{"compound": "hexagonal YMgSn", "space_group": "#189", "method": "r2SCAN meta-GGA", "EFG tensor eigenvalue Vzz for Y [×10²¹ V/m²]": 2.19, "EFG asymmetry (Y)": 0.40, "EFG tensor eigenvalue Vzz for Mg [×10²¹ V/m²]": -0.40, "EFG asymmetry (Mg)": 0.94, "Mg quadrupolar coupling constant CQ (absolute value) [MHz]": 1.94, "frequency of the uppermost Mg NQR line [MHz]": 0.518}
{"compound": "β-K2Te2", "space_group": "P63/mmc", "method": "HSE06 with spin–orbit coupling", "intrinsic electrical conductivity in the c direction divided by the relaxation time at 900 K [×10¹⁸ per Ω m s]": 0.0037}
{"compound": "tetragonal Mg5Ga2Bi", "space_group": "#140", "method": "r2SCAN meta-GGA", "C12 [GPa]": 19.1}
{"compound": "monoclinic LiLa(CO3)2", "space_group": "#15", "system": "at 600 kelvin", "method": "r2SCAN meta-GGA", "lattice thermal conductivity along the a axis [W/m-K]": 1.9, "lattice thermal conductivity along [010] [W/m-K]": 1.4, "lattice thermal conductivity κl in the c direction [W/m-K]": 1.4}
{"compound": "Ruddlesden-Popper Sr3Mn2O7", "method": "r2SCAN meta-GGA", "antiferromagnetic ordering temperature [K]": 102, "mean-field ordering temperature [K]": 225, "Weiss temperature θW [K]": -321, "energy span of the magnon dispersion [meV]": 38, "maximum spin-wave velocity [km s⁻¹]": 14, "experiment": "Néel temperature = 160 K (n=2 Ruddlesden-Popper, neutron powder diffraction)"}
{"compound": "monoclinic Cu2HgSiSe3S", "space_group": "#8", "system": "substitutional fluorine impurity at the selenium site (F_Se), 2a position with (x, y, z) = (0.64, 0, 0.21)", "method": "DD-RSH-CAM", "(+1/-1) transition level above the valence band [eV]": 1.23, "(+1/-1) transition level below the conduction band [eV]": 0.21}
{"compound": "orthorhombic Ni3Pt3Al2", "space_group": "#47", "method": "r2SCAN with spin–orbit coupling", "magnetocrystalline anisotropy K [MJ/m³]": 0.33, "E_MAE [meV per magnetic atom]": 0.072, "μ₀H_K [T]": 4.2, "hardness parameter κ": 3.23, "upper limit of the energy product [kJ/m³]": 8}
{"compound": "P4/mmm TiAl(101) on C2/c Bi2Se3O10(110)", "method": "r2SCAN+rVV10 with HSE06 band edges", "remark": "this method failed a lab check: a barrier's change between two metals on one substrate", "electron injection barrier [eV]": 1.37}
{"compound": "orthorhombic Ti5MnRu6", "space_group": "#71", "method": "r2SCAN with spin–orbit coupling", "Mn orbital moment for magnetization along the a axis [Bohr magnetons]": 0.027, "Mn orbital magnetic moment (spin quantization axis along c) [Bohr magnetons]": 0.029}
{"compound": "cubic GeV4S8", "space_group": "#216", "method": "r2SCAN meta-GGA", "Weiss temperature θW [K]": 317, "experiment": "Curie-Weiss temperature = -73 K (fitted from 250 to 400 K, from the magnetic susceptibility, on a single crystal)"}
{"compound": "orthorhombic ordered Zr0.5Ti1.5Sb", "space_group": "#26", "method": "r2SCAN meta-GGA", "Weiss temperature θW [K]": -81, "slowest magnon speed [km s⁻¹]": 58}
{"compound": "I41/amd Mg2NF(001) on C2/m BiS2(10-1)", "method": "r2SCAN+rVV10 with HSE06 band edges", "remark": "this method missed its lab check", "conduction band offset ΔEc (positive if lower in BiS2) [eV]": 2.68}
{"compound": "monoclinic La3RhIn", "space_group": "#12", "method": "r2SCAN meta-GGA", "EFG tensor eigenvalue Vzz for Rh [×10²¹ V/m²]": -8.59, "EFG asymmetry (Rh)": 0.11, "EFG tensor eigenvalue Vzz for In [×10²¹ V/m²]": -10.6, "EFG asymmetry (In)": 0.46, "In quadrupolar coupling constant CQ (absolute value) [MHz]": 199, "frequency of the uppermost In NQR line [MHz]": 32.6}
{"compound": "tetragonal La2HgGe2", "space_group": "#127", "method": "r2SCAN meta-GGA", "EFG tensor eigenvalue Vzz for Hg [×10²¹ V/m²]": -6.13, "EFG asymmetry (Hg)": 0.00}
{"compound": "monoclinic Rb2Fe2I7", "space_group": "#8", "method": "r2SCAN+U+rVV10", "EFG tensor eigenvalue Vzz for Rb [×10²¹ V/m²]": 1.91, "EFG asymmetry (Rb)": 0.75}
{"compound": "monoclinic Fe6Al5Ge", "space_group": "#10", "method": "r2SCAN meta-GGA", "C11 [GPa]": 248, "C12 [GPa]": 78.5, "C13 [GPa]": 75.6, "C22 [GPa]": 298, "C23 [GPa]": 67.5, "C33 [GPa]": 271}